First-principles data

Task: estimate the PBE0 result for kesterite CZGeS.
Answer: theoretical E_g^dir 2.69 eV
In the lab, it shows a band gap of 1.85 eV (kesterite, direct).

Task: estimate the rev-vdW-DF2 result for B2 ScAg.
Answer: mean atomic volume 20 Å^3/atom
Measurements on ScAg (Pm-3m) find a volume of 19.86 Å³/atom (diffraction).